- ordered Mg0.5Zn0.5O [No. 8], biaxially strained by +3% in the (001) plane, cell otherwise fixed: rigid-ion Morse (force field) E_strain 17.99 meV per atom, average in-plane stress (tensile positive) 7.574 GPa
- Ge4NF4Cl [No. 8]: DFT-LDA (remark: doubtful: it relaxed to a cell whose proportions differ from the given one's by over 8%) theoretical minimum direct energy gap 1.931 eV
- InVP2Br2 [P-6m2]: DFT-LDA N(E) within ~0.2 eV of EF 0.535 states/eV per atom
- spinel cobalt(II,III) oxide, (111) biaxial strain, ε = +1.6%: DFT (PBEsol) net magnetization 0.0 μ_B/atom
- CdZnSn2O6 [No. 146]: DFT (PBEsol) cell length a 5.415 Å, c lattice constant 14.42 Å, density 6.956 g/cm^3, ⟨dNN⟩ 2.065 Å, minimum first-shell distance around O 2.044 Å, distance from O to its farthest first-shell neighbor 2.293 Å
- rock-salt scandium nitride, (001) biaxial strain, ε = +4.5%: SCAN average volume per atom 12 A^3/atom; vs measured: unstrained ScN (Fm-3m): volume 11.39 Å³/atom (diffraction)
- MnCo7 [No. 123]: PET-OMat-S (machine-learned potential) lowest ω_opt(Γ) (< 0 if imaginary) 141.2 cm⁻¹
- GaCuS2 [P3m1]: DFT (PBEsol) (remark: doubtful: the cell is unstable against strain in DFT) C11 104.8 GPa, C12 99.31 GPa, C13 65.71 GPa, C33 192.8 GPa, C44 5.07 GPa
- MgSc2V2Cd [No. 65], (001) biaxial strain, ε = +1.6%: MACE-MPA-0 (machine-learned potential) average volume per atom 20 A^3/atom
- PbSi7C4Ge4 [No. 156], at 7.5 GPa: DFT (PBEsol) N(E) within ~0.4 eV of EF 0.277 states/eV per atom
- ordered Ge1.5Si1.5N4 [No. 146], (10-10) biaxial strain, ε = +2%: DFT (PBE) electron effective mass m* 0.33 m₀
- bismuth antimonate (BiSbO4) [No. 65], biaxially strained by +1.6% in the (001) plane, cell otherwise fixed: DFT-LDA theoretical minimum direct energy gap 1.562 eV
- WAl2NbCo8 [No. 156]: DFT (PBEsol) average volume per atom 12 A^3/atom
- NaNbS2 [No. 194]: DFT (PBEsol) average volume per atom 17 A^3/atom; vs measured: volume 17.81 Å³/atom (diffraction)
- CoNiCu2 [No. 99]: EAM (force field) bulk modulus B0 137 GPa
- In4HfGeSi2O14 [No. 8]: r2SCAN meta-GGA cell length a 10.79 Å, unit-cell parameter b 8.834 Å, c lattice constant 6.613 Å, density 5.759 g/cm^3, ⟨dNN⟩ 1.793 Å, β (conventional cell) 115.0 °
- ordered W0.75Mo0.25S2 [No. 187]: HSE06 hybrid DFT theoretical minimum direct energy gap 1.957 eV; vs measured: W0.75Mo0.25S2 (alloy, P63/mmc): optical gap 1.9 eV (1 layer, reflectance contrast at room temperature)
- BaSrPb2O6 [No. 123]: MACE-MPA-0 (machine-learned potential) lowest ω_opt(Γ) (< 0 if imaginary) -83.23 cm⁻¹
- cubic CsPbBr3 [Pm-3m], -1% uniaxial strain along [110]: DFT (PBE) average volume per atom 43 A^3/atom; vs measured: unstrained CsPbBr3 (Pm-3m): volume 40.45 Å³/atom (diffraction)
- BiCu2Sn [No. 59]: DFT (PBE) (remark: doubtful: it includes the strain energy of another functional's geometry) formation enthalpy 0.2 eV/atom
- NiIn2 [No. 164]: r2SCAN meta-GGA lowest ω_opt(Γ) (< 0 if imaginary) 61.97 cm⁻¹
- Ba2AgSi3 [No. 70], +1.2% axial strain in the [001] direction: PET-OMat-S+D3(BJ) (machine-learned potential) average volume per atom 26 A^3/atom; vs measured: unstrained Ba2AgSi3 (Fddd): volume 26.30 Å³/atom (diffraction)
- GaFeO3 [No. 148], -4.5% axial strain in the [1-100] direction: DFT (PBEsol) net magnetization 0.0 μ_B/atom; vs measured: unstrained GaFeO3 (orthorhombic Pc2_1n, Pna21): saturation moment per atom 0.09 μB (ceramic, 5 K, vibrating sample magnetometry)
- YPt2InSb [No. 129]: DFT (PBEsol) cell length a 4.730 Å, density 10.80 g/cm^3, ⟨dNN⟩ 2.735 Å
- BaNbMnSb2 [No. 119]: optB88-vdW net magnetization 0.4 μ_B/atom
- HfW [No. 166]: r2SCAN meta-GGA formation enthalpy 0.5 eV/atom
- zinc-blende ZnS [F-43m]: DFT (PBE) formation enthalpy -0.8 eV/atom; vs measured: formation enthalpy -203 kJ/mol (β)
- MgPbSSe [R3m]: revPBE theoretical minimum direct energy gap 1.204 eV
- Cs4GaNbCl12 [R-3m]: HSE03 theoretical Eg 1.5 eV
- FeCoO4, nanosheet, ε_biax = +2% in plane: DFT-LDA ⟨dNN⟩ 1.844 Å, vertical distance between the top and bottom atoms 1.805 Å, minimum first-shell distance around O 1.835 Å, distance from O to its farthest first-shell neighbor 1.857 Å
- NaKO [No. 216]: DFT (PBEsol) electron effective mass m* 0.36 m₀
- ordered Al0.5Ga0.5N [No. 156]: DFT (PBE) cell length a 3.172 Å, c lattice constant 5.143 Å, density 4.623 g/cm^3, ⟨dNN⟩ 1.922 Å